Calculated properties

Q: What does r2SCAN meta-GGA give for B$_{2}$NP (P3m1) (biaxially strained by -1.5% in the (0001) plane) (remark: doubtful: the gap is so narrow that the bands may be crossed or inverted)?
A: The calculated smallest direct gap is 0.898 eV.

Experimentally, MgF2 (P42/mnm) at ambient pressure has a band gap of 12.4 eV (reflectance).
Q: What does HSE06@PBE give for rutile MgF2 (P42/mnm) (at 2 GPa)?
A: The calculated smallest direct gap is 9.430 eV.

Q: What does DFT (PBEsol) give for Al$_{4}$AsBi$_{3}$ (P$\bar{4}$m2) (same cell size and shape as Al$_{4}$AsSb$_{3}$)?
A: The mean distance to the nearest neighbour is 2.599 Å and the mean distance from the Bi site to its 4 nearest neighbours is 2.665 Å.

Experiment gives AlN (P63mc) a band gap of 6.2 eV (2H, 300 K).
Task: estimate the GW (G0W0@PBEsol) result for wurtzite AlN (P63mc).
Answer: calculated smallest direct gap 5.788 eV

As measured, unstrained IrSn (P63/mmc) has a volume of 19.05 Å³/atom (diffraction).
Task: estimate the optB88-vdW result for NiAs-type IrSn (P63/mmc) (-0.8% biaxial strain in the (0001) plane).
Answer: volume 20 Å³ per atom

Experimentally, unstrained V (Im-3m) has a volume of 13.78 Å³/atom (diffraction).
Task: estimate the DFT (PBE) result for V (Im-3m) (-1% biaxial strain in the (001) plane).
Answer: volume 13 Å³ per atom

Task: estimate the DFT (PBEsol) result for cristobalite-type BAsO4 (I-4) (at 2.5 GPa).
Answer: lowest optical phonon at the zone centre (negative if imaginary) 217.3 cm⁻¹, mean lattice thermal conductivity at 300 K 36.46 W/(m K), lattice thermal conductivity across the c axis at 300 K 37.85 W/(m K), lattice thermal conductivity along the c axis at 300 K 33.70 W/(m K) and mean lattice thermal conductivity at 300 K with a single isotope of each element 36.57 W/(m K)

Q: What does rSCAN give for BeZnS2 (P3m1) (-2% uniaxial strain along [0001])?
A: The calculated band gap is 3.7 eV.